When CoNiB2 [Amm2] (under biaxial strain of -1.5% in the (001) plane) is calculated with DFT (PBEsol) (remark: doubtful), the strain component in the direction normal to (001) is 1.274 %.
We ran DFT (PBE) on Li2TaSbO6 [P4/m] and found that its heat of formation is -2.09 eV per atom.
Experimentally, unstrained NiSi2 (Fm-3m) has a volume of 13.17 Å³/atom (diffraction). We ran GFN1-xTB (tight binding) on fluorite-type NiSi2 (+2.4% axial strain in the [001] direction) and found that its mean atomic volume is 15.0 Å^3/atom.
We ran DFT (PBE) on LaYO3 [P3m1] (+1.5% uniaxial strain along [0001]) and found that its CBM effective mass is 1.02 m_e.
Measurements on TaC (Fm-3m) find a volume of 11.04 Å³/atom (diffraction). We ran r2SCAN+rVV10 on TaC [P6_3/mmc] (initially NiAs-type) and found that its mean atomic volume is 11.6 Å^3/atom.
Measurements on unstrained Cu (Fm-3m) find a band gap of 0 eV (a metal, no gap). When hcp Cu (under biaxial strain of +1.2% in the (11-20) plane) is calculated with DFT (PBE), the theoretical band-gap energy is 0.00 eV.
We ran SevenNet-0 (machine-learned potential) on ordered Mg0.5Zn0.5O [Cm] and found that its mean atomic volume is 12.3 Å^3/atom.
We ran rev-vdW-DF2 on WMoSTe3 [P3m1] and found that its orientationally averaged effective hole mass (harmonic average) is 1.099 m_e.